Calculated properties

EAM (force field) predicts that Pt2Al (space group P63/mmc, hexagonal) (remark: doubtful: it relaxed to a cell whose proportions differ from the given one's by over 8%) has an incompressibility of 155 GPa. DFT-PBEsol gives alpha-quartz GeO2 (space group P3221) a heat of formation of -1.68 eV atom⁻¹. Measurements on it find a formation enthalpy of -551 kJ/mol (hexagonal, 298 K). WC gives Co2Si-type Ni2Ge (-3% (100) biaxial strain) a mean density of states in a window of roughly ±0.4 eV centred on E_F of 0.432 states/eV per atom, an E(ε) − E(0) of 19.68 meV/atom and a mean in-plane stress σ_∥ (positive = tensile) of -8.307 GPa. Stillinger-Weber (force field) gives Cd2HgS3 (space group I-4m2, tetragonal) (+2% (001) biaxial strain) a volume of 25.5 Å³ per atom. DFT-PBEsol gives PdFe3 (space group Cmmm, orthorhombic) a heat of formation of 0.12 eV atom⁻¹. PBE+D3 predicts that GaAlO3 (space group R3, rhombohedral) has an average electron effective mass of 0.33 m_e. DFT-PBE gives ScAlO3 (space group R32, rhombohedral) (+1% (0001) biaxial strain) a volume of 10.5 Å³ per atom. When unstrained ScAlO3 (Pnma) is measured, the volume is 9.30 Å³/atom (293 K, diffraction). DFT-PBE predicts that SnGeTe2 (space group Cm) (+0.75% biaxial strain in the (001) plane) has a computed band gap E_g of 0.46 eV. hybrid DFT (HSE06) gives CdMgSSe (space group P3m1, trigonal) a computed minimum direct band gap of 2.172 eV. DFT-PBE gives HfAl (space group P4/mmm, tetragonal) (remark: doubtful: it includes the strain energy of another functional's geometry) a total-energy difference E − E(ordered P-6m2) of -155.1 meV/atom. rev-vdW-DF2 gives Na2TiMoO6 (space group R3, rhombohedral) (+1.5% (0001) biaxial strain) a computed band gap E_g of 2.08 eV. PET-OMat-S+D3(BJ) (machine-learned potential) gives In2GaAlSb4 (space group Fmm2, orthorhombic) a volume of 31.8 Å³ per atom. DFT (r2SCAN) gives TlMn7O12 (space group Im-3, cubic) a magnetization M of 1.30 μB per atom. DFT-PBEsol gives A-La2O3 (-2.4% (0001) biaxial strain) a lattice constant a of 3.816 Å, a c lattice constant of 6.232 Å, a ρ of 6.883 g/cm^3, a nearest-neighbor distance averaged over all atoms of 2.386 Å, a d_min(La–first shell) of 2.312 Å and a distance from lanthanum to the furthest atom in its first coordination sphere of 2.684 Å. As measured, unstrained La2O3 (P-3m1) has a density of 6.51 g/cm³ (approximate). As measured, unstrained La2O3 (hexagonal, P-3m1) has a = 3.937, c = 6.13 Å. PET-OMat-S+D3(BJ) (machine-learned potential) predicts that TiSiC2 (space group P3m1, trigonal) has an incompressibility of 183 GPa. DFT-PBEsol predicts that HfO2 (space group P42/nmc, tetragonal) has a volume of 10.8 Å³ per atom. In the lab, HfO2 (P21/c) shows a volume of 11.53 Å³/atom (diffraction). DFT-PBE predicts that Fe15Co (space group Pm-3m, cubic) has a mean density of states in a window of roughly ±0.4 eV centred on E_F of 0.875 states/eV per atom, a spin polarization near E_F of 25.89 % and a maximum site-projected spin moment of 2.250 μ_B. DFT-PBEsol predicts that Sc2O3 (space group R-3c, rhombohedral) has a computed band gap E_g of 4.10 eV. As measured, Sc2O3 (cubic, Ia-3) has a band gap of 6.0 eV. hybrid DFT (HSE06) gives Rb6SbPTe8 (space group Amm2, orthorhombic) a computed minimum direct band gap of 1.177 eV. DFT-PBEsol predicts that FeCoTe2 (space group Imm2) (+2.4% biaxial strain in the (001) plane) has a magnetization M of 0.39 μB per atom. PW91 predicts that TaCrMoC3 (space group P3m1) (+2% biaxial strain in the (0001) plane) has a magnetization M of 0.29 μB per atom. DFT-PBEsol predicts that Pd2Au3Cu2Si3 (space group P2/m, monoclinic) has a lattice constant a of 5.829 Å, a b-axis lattice constant of 2.836 Å, a c lattice constant of 9.480 Å, a ρ of 11.11 g/cm^3, a nearest-neighbor distance averaged over all atoms of 2.458 Å and an angle β between the conventional lattice vectors a and c of 104.5 °. DFT (LDA) gives CrMoC2 (space group P4/mmm, tetragonal) (remark: doubtful: it includes the strain energy of another functional's geometry) a heat of formation of 0.16 eV atom⁻¹. CHGNet 0.3.0 (machine-learned potential) gives Au2BiAsO8 (space group C2) (+1% uniaxial strain along [100]) a volume of 16.9 Å³ per atom.